Compound  Space group  Case  Method  Remark  Result  experimental value
CuBiSCl2  Cmcm  Se substituting for S, 1 in 6  PBE+D3(BJ)  -  computed widest gap near the Fermi level 0.671 eV; computed gap between filled and empty levels 0.671 eV  undoped CuBiSCl2 (Cmcm): band gap 1.44 eV (polycrystal, optical transmission)
tetragonal strontium titanium trioxide  -  -  SCAN  -  computed widest gap near the Fermi level 2.415 eV; computed gap between filled and empty levels 2.415 eV  band gap 3.25 eV (perovskite, single crystal, 8 K, time-gated photoluminescence)
dilithium peroxide  P6̄2m  neutral Li vacancy (V(Li)) (site 1 of 2), 36-atom cell  revPBE  -  computed widest gap near the Fermi level 2.051 eV; computed gap between filled and empty levels 0.000 eV  undoped LiO (P63/mmc): optical gap 3.0 eV (powder, 295 K, UV/Vis diffuse reflectance)
cubic barium zirconium oxide  -  -  LAK  -  computed widest gap near the Fermi level 3.801 eV; computed gap between filled and empty levels 3.801 eV  band gap 4.74 eV (cubic perovskite, UV-visible transmittance)
GeSi5N8  I-4  Al substituting for Si (site 2 of 2), 1 in 10  RPBE  -  computed widest gap near the Fermi level 3.198 eV; computed gap between filled and empty levels 0.000 eV  -
cubic disilver oxide  -  H at the O position (H(O)), 1 in 8  PBE+D3  -  computed widest gap near the Fermi level 0.401 eV; computed gap between filled and empty levels 0.000 eV  undoped Ag2O (Pn-3m): band gap 1.4 eV (direct, approximate)
ordered PbZr₀.₅Ti₀.₅O₃  Cm  neutral O vacancy (V(O)) (next to 2 Zr), 30-atom cell  GGA-PBEsol  -  computed widest gap near the Fermi level 1.692 eV; computed gap between filled and empty levels 0.752 eV  -
LuScTi₂O₇  C2  -  GGA-PBE  -  computed widest gap near the Fermi level 3.690 eV; computed gap between filled and empty levels 3.690 eV  -
Sn₂ZnO₃  P2₁/m  -  PBE0@PBE  -  computed widest gap near the Fermi level 1.913 eV; computed gap between filled and empty levels 1.913 eV  -
TiSiO4  P21  -  GGA-PBEsol  -  computed widest gap near the Fermi level 4.128 eV; computed gap between filled and empty levels 4.128 eV  -
boron monophosphide  P3m1  -  LDA  -  computed widest gap near the Fermi level 0.552 eV; computed gap between filled and empty levels 0.552 eV  BP (F-43m): band gap 2.1 eV
SnGeC2  P3m1  Sb substituting for Ge (site 1 of 2), 12.5% Sb  revPBE+D3  -  computed widest gap near the Fermi level 1.044 eV; computed gap between filled and empty levels 0.000 eV  -
ordered AlSe₀.₇₅S₀.₂₅  P3m1  Sn at the Al position (Sn(Al)) (site 4 of 4), 6.25% Sn  HSEsol  -  computed widest gap near the Fermi level 1.450 eV; computed gap between filled and empty levels 0.000 eV  -
Ba₂SnTiO₆  Amm2  -  AM05  -  computed widest gap near the Fermi level 2.053 eV; computed gap between filled and empty levels 2.053 eV  -
gallium monoselenide  -  Pb at the Ga position (Pb(Ga)) in a sheet, under +2% of biaxial strain in its plane, 1 in 18  HSE06  -  computed widest gap near the Fermi level 1.169 eV; computed gap between filled and empty levels 0.502 eV; largest spin moment on one atom 0.160 μB  -
Na₄HgP₂  R3̄m  Si at the P position (Si(P)), 1 in 8  GGA-PBEsol  doubtful: the moment doesn't fit the electron count, so bands are partly filled on this k-mesh  computed widest gap near the Fermi level 0.575 eV; computed gap between filled and empty levels 0.000 eV  -